Calculated properties

DFT-HSE06 gives IrCoPbO6 [P-31m] a calculated band gap of 0.00 eV.
WC gives a (100)-oriented NaAlSi surface [P4/nmm] (12.3 Å thick layer) a calculated band gap of 0.00 eV. Experimentally, bulk NaAlSi (P4/nmm) has a band gap of 0 eV (a metal, no gap).